Simulation summary

We ran GGA-PBEsol on the hafnium titanium vanadium oxide Hf2TiVO8 in P2 (uniaxial strain ε = -2.4% along [010]) and found that its mean atomic volume is 12.3 Å3/atom. We ran PET-MAD-S 1.6 (machine-learned potential) on Bi2PS3 in P-3m1 (at 1 gigapascals) and found that its mean atomic volume is 22.0 Å3/atom. When Si2GeO6 in C2 (+2.4% (001) biaxial strain) is calculated with rigid-ion Morse (force field), the mean atomic volume is 14.4 Å3/atom. When the copper scandium aluminum oxide Cu3Sc2AlO6 in C2/m is calculated with DFT-LDA, the mean atomic volume is 11.3 Å3/atom. When intermetallic SrPdCdGa2 in P4/nmm is calculated with GGA-PBEsol, the mean atomic volume is 21.2 Å3/atom. We ran rigid-ion Morse (force field) on SnSi2O6 in C222 (+4.5% biaxial strain in the (001) plane) and found that its mean atomic volume is 17.2 Å3/atom. We ran GFN1-xTB (tight binding) on SiGe in P6_3/mmc and found that its mean atomic volume is 18.6 Å3/atom. When Ge2C in P3m1 is calculated with GGA-PBE, the mean atomic volume is 15.5 Å3/atom. When CsCl-type NdCd (+2% (110) biaxial strain) is calculated with SevenNet-l3i5 (machine-learned potential), the mean atomic volume is 29.5 Å3/atom. When ZrO2 in Pca21 (+3% biaxial strain in the (100) plane) is calculated with PET-MAD-S 1.6+D3(BJ) (machine-learned potential), the mean atomic volume is 11.7 Å3/atom. Experimentally, unstrained ZrO2 (Pca21) has a volume of 11.28 Å³/atom (diffraction). When NbWGeSi3 in Cm (at 2 gigapascals) is calculated with GGA-PBEsol, the mean atomic volume is 14.1 Å3/atom. When monoclinic BaBiO3 in C2/m is calculated with GGA-PBEsol, the mean atomic volume is 16.4 Å3/atom. Measurements on it find a volume of 16.35 Å³/atom (diffraction). When the strontium aluminum zirconium oxide SrAl2ZrO6 in P4/mmm is calculated with SCAN, the mean atomic volume is 10.0 Å3/atom. We ran MACE-MPA-0 (machine-learned potential) on CdSnO3 in R32 and found that its mean atomic volume is 13.4 Å3/atom. We ran GGA-PBE on the titanium platinum silicide Ti3PtSi4 in Pm (uniaxial strain ε = +1.5% along [010]) and found that its mean atomic volume is 15.0 Å3/atom. We ran SevenNet-0 (machine-learned potential) on TaWTe8 in P422 (-0.5% uniaxial strain along [001]) (remark: doubtful: it relaxed to a cell whose proportions differ from the given one's by over 8%) and found that its mean atomic volume is 30.2 Å3/atom.